DFT results

- Ag1 Al1 Cd2 Te4 (I-42m), under an applied pressure of 6 GPa: DFT (r2SCAN) cell volume per atom 29.6 Å³ per atom
- Bi2 S1 Sc3 (Immm): SOGGA11 cell volume per atom 24.2 Å³ per atom
- Hf2 Se4 Te2 Ti1 (P3m1): r2SCAN+D3(BJ)-ATM+SOC cell volume per atom 26.2 Å³ per atom
- Cu2 Ni1 Sc3 (Cmmm), under an applied pressure of 2 GPa: CHGNet 0.3.0 (machine-learned potential) cell volume per atom 16.4 Å³ per atom
- ordered Cd0.25Zn0.75S (R3m), under an applied pressure of 1.5 GPa: hybrid DFT (HSE06) cell volume per atom 20.8 Å³ per atom
- ordered ReS1.5Te0.5 (Pm): r2SCAN+D3(BJ) cell volume per atom 19.8 Å³ per atom
- C1 Ge1 Si1 (P3m1), -2% strain applied along the [0001] axis: MACE-MPA-0 (machine-learned potential) cell volume per atom 14.0 Å³ per atom
- ordered In0.5Al1.5Ru (P4/mmm): r2SCAN+rVV10 cell volume per atom 15.0 Å³ per atom
- ordered Hf0.25Zr0.75C (Pm-3m): rSCAN cell volume per atom 12.9 Å³ per atom
- Ta (Im-3m): DFT-PBEsol cell volume per atom 17.7 Å³ per atom; vs experiment: volume = 18.01 Å³/atom (diffraction)
- Ca2Ir2ZnSi (P4mm): DFT (r2SCAN) cell volume per atom 20.6 Å³ per atom
- 33R-SiC, (11-20) in-plane biaxial strain of -1%: Tersoff (force field) cell volume per atom 9.6 Å³ per atom; vs experiment: unstrained SiC (P3m1): volume = 10.34 Å³/atom (diffraction)
- Al3 As3 In2 P2 (R3m), under an applied pressure of 1.5 GPa: AM05 cell volume per atom 23.8 Å³ per atom
- Cd3 Hg1 Te6 Zn2 (P3m1): DFT-PBEsol cell volume per atom 32.1 Å³ per atom
- ScRh2Ag (P4/mmm): hybrid DFT (HSE06) cell volume per atom 15.7 Å³ per atom
- LiZnP (Cmc21): DFT-PBEsol cell volume per atom 14.7 Å³ per atom; vs experiment: LiZnP (F-43m): volume = 16.08 Å³/atom (diffraction)
- Cu1 Mo1 Ni2 (Pmm2): MACE-MPA-0 (machine-learned potential) cell volume per atom 12.4 Å³ per atom
- Ga2Al3As5 (Cm): hybrid DFT (HSE06) cell volume per atom 22.9 Å³ per atom
- alpha-TeO2 (P41212): r2SCAN+D3(BJ) cell volume per atom 14.7 Å³ per atom; vs experiment: volume = 14.66 Å³/atom (diffraction)
- Cd1 S2 Sc1 (R-3m): DFT (LDA) cell volume per atom 19.1 Å³ per atom
- Cu2 Pt3 (R-3m), under an applied pressure of 12 GPa: DFT (r2SCAN) cell volume per atom 13.3 Å³ per atom
- As4 Cd1 Ge2 Mg1 (I-4), +1% strain applied along the [100] axis: PBE0 cell volume per atom 25.0 Å³ per atom
- chalcopyrite BeGeN2, (100) in-plane biaxial strain of -0.8%: PET-MAD-S 1.6 (machine-learned potential) cell volume per atom 9.1 Å³ per atom
- Bi1 Cu3 Se4 (I-42m): hybrid DFT (HSE06) cell volume per atom 23.6 Å³ per atom
- zinc-blende ZnSe (F-43m), +1% strain applied along the [110] axis: DFT (r2SCAN) cell volume per atom 22.8 Å³ per atom; vs experiment: unstrained ZnSe (F-43m): volume = 22.76 Å³/atom (diffraction)
- Be1 Hg1 S2 (P-4m2): vdW-DF3-opt2 cell volume per atom 19.4 Å³ per atom
- Ba2CaRuO6 (I4/m): mBEEF (remark: not the ground state) cell volume per atom 14.8 Å³ per atom
- Br2 Pb3 S2 (C2/m): mBEEF cell volume per atom 33.7 Å³ per atom
- Ca6 Se8 Zr1 (Fm-3m), (001) in-plane biaxial strain of -1.5%: hybrid DFT (HSE06) cell volume per atom 26.7 Å³ per atom
- InGa4P2As3 (R3m): r2SCAN+rVV10+SOC cell volume per atom 22.6 Å³ per atom
- BaCa3S4 (P4/mmm), at 2 GPa: SevenNet-0 (machine-learned potential) cell volume per atom 25.4 Å³ per atom
- F1 Gd1 O1 (P4/nmm): LDA+U cell volume per atom 11.7 Å³ per atom